Calculated properties

formula & space group & experiment & functional & volume per atom [Å³/atom] \\
\hline
Hg2O4S & P2/c, #13 & volume 16.59 Å³/atom (295 K, diffraction) & optB88-vdW & 17.2 \\
tetragonal AuCsI3 perovskite & I4/mmm, #139 & volume 41.49 Å³/atom (297 K, diffraction) & rVV10 & 41.8 \\
demicheleite-(Br) (BiBrS) & - & volume 26.00 Å³/atom (diffraction) & r²SCAN+rVV10 & 27.4 \\
permingeatite (Cu3SbSe4) & - & volume 22.59 Å³/atom (diffraction) & r²SCAN+rVV10 & 22.3 \\
Ca2CuO3 & Immm, #71 & volume 12.56 Å³/atom (diffraction) & r2SCAN meta-GGA & 12.4 \\
Cu2O2Sr & I4_1/amd, #141 & - & GGA-PBE & 15.1 \\
Ni3O6Te & R3, #146 & volume 10.37 Å³/atom (292 K, diffraction) & vdW-DF-cx & 10.3 \\
Heusler GeLiPd2 & - & - & MS2 & 13.4 \\
antifluorite Mg2Pb & - & volume 26.38 Å³/atom (293 K, diffraction) & PBE+D3 & 26.2 \\
Cs2P2Se6Sn & P2_1/c, #14 & volume 32.97 Å³/atom (293 K, diffraction) & HSE06 hybrid DFT & 35.4 \\
Ca2Ge & Pnma & Ca2Ge (P63mc): volume 31.39 Å³/atom (diffraction) & vdW-DF3-opt2 & 27.0 \\
Ag5SbS4 & Cmc21 & volume 21.06 Å³/atom (diffraction) & rev-vdW-DF2 & 20.8 \\